Computed values

[DD-RSH-CAM] Ba₅Sb₂OSe (P4/mmm): calculated smallest direct gap = 1.334 eV
[DFT (r2SCAN)] CrB-type NbB (Cmcm), +1.5% biaxial strain in the (010) plane: density of states within about 0.2 eV of the Fermi level = 0.222 states/eV per atom, mean Fermi velocity = 6.021 10⁵ m/s, energy relative to the unstrained cell = 9.765 meV/atom, mean in-plane stress, positive in tension = 8.966 GPa
[hybrid DFT (HSE06)] MgLa₂SiO₆ (I4/m), +2.4% biaxial strain in (001), no Poisson relaxation: calculated band gap = 5.08 eV
[PBEsol+SOC] Sr₂Mn₂OTe₂F₂ (I4/mmm), -1.5% axial strain in the [110] direction: magnetic moment = 0.00 μB per atom
[PET-OMat-S (machine-learned potential)] ordered Mg₀.₄Cd₀.₂Zn₀.₄O (Imm2) (remark: without LO-TO splitting): highest zone-center phonon = 599 cm⁻¹
[DFT-PBEsol] LaYAuGe (Amm2), at the lattice parameters of LaYRhGe: calculated band gap = 0.00 eV
[DFT-PBEsol] ordered Si₀.₅Sn₀.₂₅Ge₀.₂₅ (Cc), under uniaxial strain of +2% in the [001] direction, other dimensions fixed (remark: without LO-TO splitting): highest zone-center phonon = 461 cm⁻¹
[MS-B86bl] RhIn (P2₁3) (remark: doubtful: it includes the strain energy of another functional's geometry): formation energy = -0.31 eV per atom
[TM] B₄N₂PAs (P3m1), at 12 gigapascals: density of states within about 0.2 eV of the Fermi level = 0.092 states/eV per atom
[r2SCAN+rVV10] NbZn (P2₁/m), at the lattice parameters of MoZn (remark: doubtful): mean Fermi velocity = 3.717 10⁵ m/s
[OFR2] LaAuSn (P63mc), +2% biaxial strain in the (0001) plane (remark: doubtful: the average over energy may be far from the value at the Fermi level itself, and can even change the other way): density of states within about 0.2 eV of the Fermi level = 0.213 states/eV per atom
[PET-OMat-S (machine-learned potential)] Ca2LaSi6 (P6/mmm) (remark: without LO-TO splitting): highest zone-center phonon = 386 cm⁻¹
[DFT (r2SCAN)] AlIn2AuO6 (P-1) (remark: doubtful): hole mass (harmonic mean over directions) = 1.976 m_e
[PET-MAD-S 1.6 (machine-learned potential)] W3GeSi2 (P4/mmm): volume = 14.3 Å³ per atom
[DFT-PBEsol] In2Al3Sb5 (Imm2): formation energy = -0.10 eV per atom
[vdW-DF3-opt1] 1T-titanium disulphide, -1% axial strain in the [11-20] direction: calculated band gap = 0.00 eV; vs lab value: TiS2 (P-3m1): band gap 0.3 eV (give or take 0.1, an indirect gap, at an unstated temperature, by angle-resolved photoemission, on a nearly stoichiometric sample)
[TM] RuRh2Pt (I-4m2): density of states within about 0.2 eV of the Fermi level = 1.208 states/eV per atom, mean Fermi velocity = 4.412 10⁵ m/s
[hybrid DFT (HSE06)] YTiAu₂Ge₂ (P3m1), at the lattice parameters of YScAu₂Ge₂ (remark: doubtful: the k-mesh, or the interpolation on it, may be too coarse): magnetic moment = 0.18 μB per atom
[DFT-PBEsol] CoPt (R-3m), at the lattice parameters of RhPt: lowest optical phonon at the zone centre (negative if imaginary) = 42.28 cm⁻¹
[DFT (LDA)] Hf4Al2CN (P-3m1) (remark: doubtful: it includes the strain energy of another functional's geometry): formation energy = -1.09 eV per atom
[PBE0] Cs₂Na₂OAt₂ (I4/mmm): lowest optical phonon at the zone centre (negative if imaginary) = -94.15 cm⁻¹
[hybrid DFT (HSE06)] Fr₂KBiH₂F₄ (I4/mmm): volume = 23.0 Å³ per atom
[AM05] tetragonal strontium acetylide: volume = 18.8 Å³ per atom; vs lab value: volume 19.09 Å³/atom (diffraction)
[DFT (LDA)] In₂Ga₄N₄SbAs (C2): density of states within about 0.4 eV of the Fermi level = 0.225 states/eV per atom
[PET-OMat-S+D3(BJ) (machine-learned potential)] ordered HgS₀.₄Te₀.₆ (Imm2) (remark: without LO-TO splitting): highest zone-center phonon = 238 cm⁻¹
[DFT (LDA)] Sr₂CaMgO₄ (Cmmm): mean electronic relative permittivity = 3.880, long-wavelength refractive index (mean over directions) = 1.970
[PET-OMat-S (machine-learned potential)] W₃ZrTi₂N₆ (P4/mmm) (remark: without LO-TO splitting): highest zone-center phonon = 622 cm⁻¹
[optPBE-vdW] NaAuBaTeSe (P2) (remark: doubtful): electron effective mass = 1.14 electron masses
[PET-OMat-S (machine-learned potential)] CaZrIr2 (P4/mmm) (remark: without LO-TO splitting): highest zone-center phonon = 257 cm⁻¹
[DFT (r2SCAN)] MoGe (Pm-3m): formation energy = 0.20 eV per atom
[r2SCAN+D3(BJ)] ordered In₀.₂₅Ga₀.₇₅TeI (P1): electron effective mass = 0.38 electron masses
[MS0] RbH2PO3S (Cm): formation energy = -1.62 eV per atom